Calculated properties

Calculations on the tungsten manganese beryllium boride W2Mn4BeB2 in I4/mcm with DFT-r2SCAN yield a volume per atom of 11.1 Å^3/atom. Calculations on the rubidium gold sulfide RbAuS3 in C2/m with r2SCAN+rVV10 yield a volume per atom of 28.6 Å^3/atom. Calculations on O6Se2Th in C2/m with r2SCAN+rVV10 yield a volume per atom of 19.5 Å^3/atom. Calculations on the Ca-Y-Co-Bi compound Ca4Y8Co5Bi in Immm with DFT-r2SCAN yield a volume per atom of 26.0 Å^3/atom. Calculations on the iron tantalum oxide FeTaO4 in P2/c with r2SCAN+U yield a volume per atom of 12.4 Å^3/atom. Calculations on Lu5Al3O12 in Ia-3d with DFT-HSE06 yield a volume per atom of 12.0 Å^3/atom. With r2SCAN+rVV10, we obtain for NaAuTe in P63/mmc a volume per atom of 25.7 Å^3/atom. Measurements on it find a volume of 25.54 Å³/atom (diffraction). With r2SCAN+rVV10, we obtain for Hg5Te2Br12 in P1 a volume per atom of 33.1 Å^3/atom. With DFT-PBE, we obtain for Ba2HgBi2 in Ibam a volume per atom of 40.9 Å^3/atom. Calculations on the lanthanum antimonide La3Sb in Pm-3m with DFT-r2SCAN yield a volume per atom of 31.4 Å^3/atom. With DFT-PBE, we obtain for the strontium indium tantalum oxide Sr2InTaO6 in P21/c a volume per atom of 13.8 Å^3/atom. When Sr2InTaO6 (P21/c) is measured, the volume is 13.35 Å³/atom (diffraction). With HSE06+D3, we obtain for Bi3LuO4Se2 in Amm2 a volume per atom of 17.2 Å^3/atom. Calculations on the silver chromium sulfide AgCrS2 in C2/m with DFT-PBE yield a volume per atom of 19.5 Å^3/atom. In the lab, AgCrS2 (R3m) shows a volume of 17.93 Å³/atom (4 K, diffraction). Calculations on LiLa2RuO6 in R-3 with r2SCAN+rVV10 yield a volume per atom of 11.9 Å^3/atom. In experiments on LiLa2RuO6 (P21/c), the volume is 12.20 Å³/atom (diffraction). Calculations on Br2Cl4Cs2Pb in I4/mmm with r2SCAN+rVV10 yield a volume per atom of 32.5 Å^3/atom. Calculations on C7F2Ta7Ti4 in P3m1 with r2SCAN+rVV10 yield a volume per atom of 12.1 Å^3/atom.